Simulation summary

We ran r2SCAN+rVV10 on KNaMg2H3F3 [R-3m] and found that its volume per atom is 12.0 Å³/atom.

Measurements on NNaO2 (Imm2) find an optical gap of 3.14 eV (293.15 K, optical absorption edge). We ran HSE06 on ferroelectric NNaO2 and found that its computed smallest direct band-gap energy Eg,dir is 4.59 eV.